DFT results

crystal, symmetry, system, measured, theory, remark, result
Ti3WO8, Immm, -, -, PET-OMat-S (machine-learned potential), -, mean atomic volume 11.1 Å^3/atom
monoclinic SSb2Te2, "Cm, #8", -, -, PET-OMAD-S+D3(BJ) (machine-learned potential), without LO-TO splitting, maximum zone-center phonon frequency (no LO-TO splitting) 250 cm^-1
Sc2Ni9Ga, P4/mmm, +2.4% biaxial strain in the (001) plane, -, hybrid DFT (HSE06), -, computed band gap 0.00 eV
Ag5Se2Cl, C2/m, -, -, DFT (r2SCAN), -, mean atomic volume 21.5 Å^3/atom
orthorhombic silver dicyanamide, "Pnma, #62", -3% biaxial strain in the (001) plane, unstrained AgC2N3 (Pnma): volume = 14.53 Å³/atom (diffraction), DFT (r2SCAN), -, mean atomic volume 14.3 Å^3/atom
hexagonal C2GaNb4P, "P-6m2, #187", at 3 GPa, -, rSCAN, -, DOS within ~0.2 eV of EF 0.355 states/eV per atom
InZnVF6, P312, spins ferromagnetic, -, SCAN, -, computed band gap 0.00 eV
TaNbCo4, P-3m1, P-3m1 order with 62% unlike pairs, -, SOGGA, -, DOS within ~0.4 eV of EF 1.512 states/eV per atom; spin polarisation of the electronic states near the Fermi level -12.14 %; maximum site-projected spin moment 1.015 Bohr magnetons
rhombohedral Mo3Ti2, "R-3m, #166", -, -, DFT (PBEsol), -, mean atomic volume 15.3 Å^3/atom
hexagonal EuPd5, "P6/mmm, #191", +0.5% biaxial strain in the (0001) plane, -, DFT (PBEsol), -, mean atomic volume 17.8 Å^3/atom
orthorhombic CGdGeRu2, "Cmcm, #63", -, -, DFT (PBEsol), -, computed band gap 0.00 eV
tetragonal Cd2MnZn4, "I4/mmm, #139", -, -, DFT (PBEsol), not the ground state, mean atomic volume 16.0 Å^3/atom
CO2, Pbcn, at 4 GPa, -, HSE06+D3, -, minimum optical phonon frequency ω_min at the Γ point (imaginary modes negative) -43.37 cm^-1
orthorhombic PdTi martensite, -, -3.6% uniaxial strain along [100], -, hybrid DFT (HSE06), -, computed band gap 0.00 eV
trigonal BaF6KNi, "P312, #149", -, -, MACE-MPA-0 (machine-learned potential), without LO-TO splitting, maximum zone-center phonon frequency (no LO-TO splitting) 406 cm^-1
orthorhombic ordered MgS0.25Se0.75, "Amm2, #38", +2.4% biaxial strain in the (001) plane, -, hybrid DFT (HSE06), -, lattice parameter along the a axis 4.251 angstrom; b-axis lattice constant 8.507 angstrom; cell parameter along the c axis 11.33 angstrom; density 2.968 g/cm3; average nearest-neighbour interatomic distance 2.526 angstrom; d_min(Se–first shell) 2.561 angstrom